Calculated properties

crystal & symmetry & case & experiment & theory & remark & result \\
\hline
OTi6 & P-31c & - & a = 5.14, c = 9.48 Å (diffraction) & r²SCAN & - & unit cell dimension a 5.103 Å; unit cell dimension c 9.449 Å \\
Al3Ir2NiY3 & P-62m & (10-10) face, film thickness 17.9 Å & - & GGA-PBEsol & - & vacuum work function 3.2 eV \\
H6K2LiRh & Fm-3m & - & - & mBEEF & - & electron effective mass 0.64 m0 \\
Au2Ga5 & - & (001) film, ca. 10 Å thick, in the ordered crystal's own setting & - & HISS & - & D(E) averaged from about 0.2 eV below to about 0.2 eV above E_F 0.255 states/eV per atom \\
CrNi4 & I4/m & (1 1 0) face, film thickness 3.9 Å & - & GGA-PBEsol & - & vacuum work function 4.7 eV \\
Pb3CdSn2Te6 & Pm & - & - & v2-sregTM & - & D(E) averaged from about 0.4 eV below to about 0.4 eV above E_F 0.092 states/eV per atom \\
AuRh2Sc5 & Fmmm & neutral antisite Sc on the Rh sublattice, relative to the pure elements, supercell of 32 atoms & - & GGA-PBEsol & - & energy of formation 3.3 eV \\
Ni3Ge4 & C2/m & (001) surface, 14.0 Å film & - & GGA-PBEsol & - & specific surface energy 1.4 J/m² \\
AlAu5Ca & I-4m2 & - & - & LDA & - & D(E) averaged from about 0.4 eV below to about 0.4 eV above E_F 0.339 states/eV per atom \\
AlCrCu & P4/nmm & - & - & WC & doubtful: it includes the strain energy of another functional's geometry & ΔE_f -0.2 eV atom⁻¹ \\
Au3Zr & Pmmn & (1 0 0) face, film thickness 9.6 Å & - & HSE06 & doubtful: it includes the strain energy of another functional's geometry & specific surface energy 1.4 J/m² \\
Cd2SeTe & Pmc21 & Sb substituting for Se, 1 in 8 & - & GGA-PBEsol & doubtful: the moment doesn't fit the electron count, so bands are partly filled on this k-mesh & theoretical widest DOS gap near the Fermi level E_F 0.289 eV; theoretical ε(lowest unoccupied) − ε(highest occupied) 0.000 eV \\
Mo4TaW3 & Pmmm & substitutional Re on the Mo site (next to 8 W), 1 of 16 replaced & - & rev-vdW-DF2 & doubtful: it includes the strain energy of another functional's geometry & energy of substitution -0.1 eV \\
GePtRh & F-43m & (1 1 0) face, film thickness 8.1 Å & - & r²SCAN & - & theoretical E_g 0.0 eV \\
2H-MoS2 & P63/mmc & substitutional Si on the Mo site, 1 of 8 replaced & - & HSE06+D3(BJ) & - & theoretical widest DOS gap near the Fermi level E_F 0.862 eV; theoretical ε(lowest unoccupied) − ε(highest occupied) 0.000 eV \\
Ir5Mo4V & P4/mmm & (1 1 0) face, film thickness 7.7 Å & - & HISS & - & D(E) averaged from about 0.2 eV below to about 0.2 eV above E_F 0.715 states/eV per atom \\